| compound | space group | case | method | cell volume per atom [Å^3/atom] | expt. |
|---|---|---|---|---|---|
| CsO4I | F-43m, cubic | - | HSE | 26.5 | CsO4I (Pnma): volume = 21.20 Å³/atom (diffraction) |
| IrRuHfY | I4/mmm, tetragonal | - | GGA-PBEsol | 18.0 | - |
| SiC | Imm2, orthorhombic | at 2 GPa | HSE | 11.1 | SiC (24-layer polytype, R3m) at ambient pressure: volume = 10.37 Å³/atom (diffraction) |
| Mg2Pb2STe2Se | Amm2, orthorhombic | - | PET-OMat-S (machine-learned potential) | 29.9 | - |